| crystal | symmetry | case | functional | remark | result | lab value |
|---|---|---|---|---|---|---|
| hexagonal manganese disulfide | P6_3/mmc | - | PBEsol+DMFT | - | calculated band gap 0.0 eV | MnS2 (Pa-3): band gap 2.0 eV (approximate value quoted from Zhou et al.) |
| hexagonal niobium monoselenide | P-6m2 | - | DFT-r2SCAN | - | volume 18 Å³ per atom | - |
| tetragonal Lu6Al2CO | P4/mmm | m/n superlattice, m = 1, n = 1 | DFT-r2SCAN | - | density 9.306 g/cm³; mean distance to the nearest neighbour 2.509 Å; lattice constant a 4.659 Å; lattice constant c 9.305 Å; mean distance from O to its 6 nearest neighbours 2.332 Å; mean distance from C to its 6 nearest neighbours 2.325 Å | - |
| cubic GdRh3C | Pm-3m | - | DFT-PBEsol | - | density of states within about 0.4 eV of the Fermi level 0.303 states/eV per atom; spin polarisation near the Fermi level -2.07 %; largest spin moment on one atom 6.795 μB | - |
| tetragonal BaGa3Al | I4mm | - | DFT-r2SCAN | - | volume 23 Å³ per atom | - |
| monoclinic Cs2CAs2 | C2/m | - | DFT-r2SCAN | doubtful | hole mass (harmonic mean over directions) 1.452 m_e | - |
| tetragonal FeCoNi2 | P4/mmm | - | DFT-HSE06 | - | calculated band gap 0.0 eV | - |
| TiSnSe2S2 | Cm | 1 + 1 superlattice | r²SCAN+D3(BJ) | - | density of states within about 0.4 eV of the Fermi level 0.223 states/eV per atom | - |
| monoclinic LaYIr2AlGa2 | Cm | m/n superlattice, m = 1, n = 1 | DFT-PBEsol | - | volume 19 Å³ per atom | - |
| orthorhombic perovskite rubidium niobate | - | - | SevenNet-l3i5 (machine-learned potential) | - | volume 14 Å³ per atom | volume 13.63 Å³/atom (300 K, diffraction) |
| Ir2Si | Pnma | - | DFT (LDA) | doubtful: it includes the strain energy of another functional's geometry | energy of formation -0.6 eV per atom | - |
| TiW2Mn | P4/nmm | - | MACE-MPA-0 (machine-learned potential) | - | energy of formation -0.1 eV per atom | - |
| GdTaO4 | P2/c | - | PBEsol+SOC | - | largest spin moment on one atom 6.742 μB; largest orbital moment on one atom, in size 0.015 μB | - |
| monoclinic Ni4CuAgPb2 | P2_1/m | m/n superlattice, m = 2, n = 2 | DFT (LDA) | - | density of states within about 0.4 eV of the Fermi level 0.640 states/eV per atom | - |
| orthorhombic TiCo2CuAlGa | Pmm2 | m/n superlattice, m = 1, n = 1 | DFT-PBEsol | - | volume 12 Å³ per atom | - |
| K2FeRuO6 | R-3m | 2 + 2 superlattice | DFT-r2SCAN | - | net moment 0.4 μB per atom | - |
| rhombohedral TiCo2Al2 | R3m | - | MACE-MPA-0 (machine-learned potential) | - | energy of formation -0.2 eV per atom | - |
| 1T-lithium titanium disulfide | P-3m1 | - | DFT-r2SCAN | - | volume 16 Å³ per atom | volume 16.03 Å³/atom (diffraction) |
| La2Co2Si3Ge3 | Pmn21 | 2 + 2 superlattice | PET-OMat-S (machine-learned potential) | - | energy of formation -0.6 eV per atom | - |
| hexagonal NbIr3 | P6_3/mmc | - | DFT-r2SCAN | - | density of states within about 0.4 eV of the Fermi level 0.381 states/eV per atom | - |
| monoclinic SrNiSn | C2/m | - | SevenNet-0 (machine-learned potential) | - | elastic Debye temperature 193.9 K | - |
| VMnCr | Cmmm | 1 + 1 superlattice | DFT-PBEsol | - | energy of formation -0.1 eV per atom | - |
| tetragonal TaTiCo2 | P4/mmm | m/n superlattice, m = 1, n = 1 | MS-PBEl | - | net moment 0.7 μB per atom | - |
| L10 CoNi | - | m/n superlattice, m = 1, n = 1 | PBEsol+SOC | - | net moment 1.1 μB per atom | CoNi (Fm-3m): saturation moment per atom 1.2 μB (extrapolated to 0 K and infinite field, magnetic induction) |
| hexagonal TiCu2 | P6/mmm | - | RPA@r²SCAN | - | energy of formation -0.1 eV per atom | - |
| tetragonal HfFeIr2Co2Ga2 | P-4m2 | - | PBEsol+DMFT | - | largest lasting moment of a d shell in the paramagnet 2.507 μB; largest instantaneous moment of a d shell 2.735 μB | - |
| rhombohedral ordered LuSb0.5As0.5 | R-3m | - | DFT-HSE06 | - | density of states within about 0.4 eV of the Fermi level 0.102 states/eV per atom | - |
| tetragonal Ta2Co | I4/mcm | - | PET-OMat-S (machine-learned potential) | - | volume 16 Å³ per atom | volume 15.49 Å³/atom (diffraction) |
| trigonal ordered Hf0.5Ti0.5S2 | P-3m1 | m/n superlattice, m = 2, n = 2 | r²SCAN+D3(BJ) | - | energy of formation -1.5 eV per atom | - |
| monoclinic NaPoSeS | P2/c | m/n superlattice, m = 2, n = 2 | PET-MAD-S 1.6 (machine-learned potential) | - | bulk modulus 44 GPa | - |
| tetragonal BaCrNiAs2 | I-4m2 | - | TM | - | calculated band gap 0.0 eV | - |
| tetragonal MoRh2Al3 | P4/mmm | - | MGGAC | - | spin polarisation near the Fermi level 24.62 %; largest spin moment on one atom 0.535 μB | - |